Computed values

At the r²SCAN level, Co2Pt2Ni3 (R3m) shows a formation energy of 0.00 eV/atom.
According to PBEsol, tetragonal MnCoGa2 (P4/mmm) has a density of states within about 0.4 eV of the Fermi level of 0.538 states/eV per atom, a spin polarisation near the Fermi level of -17.21 % and a largest spin moment on one atom of 2.396 μB.
At the Stillinger-Weber (force field) level, Cd2Hg2Zn4Se5S3 (Pm) shows a shear modulus (Hill average) of 29.47 GPa, a Young's modulus (Hill average) of 77.10 GPa, a highest zone-centre vibration of the computed cell of 421.4 cm⁻¹, an energy of mixing from CdHgZn2S4 and CdHgZn2Se4 in the R3m structure of 10.31 meV/atom, a Poisson's ratio (Hill average) of 0.308 and a longitudinal speed of sound in a polycrystal of 4.231 km/s.
According to LDA, a neutral Te interstitial in Cd5HgSeTe5 (P3m1) (36-atom cell, from the pure elements) (remark: doubtful: it includes the strain energy of another functional's geometry) has a formation energy of 0.71 eV.
At the AM05 level, tetragonal Co2NiAg (P4mm) shows a magnetic moment of 0.93 μB/atom.
According to DD-RSH-CAM, boron incorporated on the gallium sublattice (site 1 of 3) in monoclinic Ga2Al2PAs3 (Cm) (B doping level: 12.5%) has a calculated widest gap near the Fermi level of 1.948 eV and a calculated gap between filled and empty levels of 1.948 eV.
According to r²SCAN, VRuCoGa (F-43m) has a magnetic moment of 0.25 μB/atom. Experimentally, VRuCoGa (alloy, Pm-3m) has a saturation moment per atom of 0.21 μB (5 K, VSM magnetisation isotherm up to 40 kOe).
According to PBEsol, tetragonal Sc2RhPd (P4/mmm) (remark: without LO-TO splitting) has a highest zone-center phonon of 282 cm-1.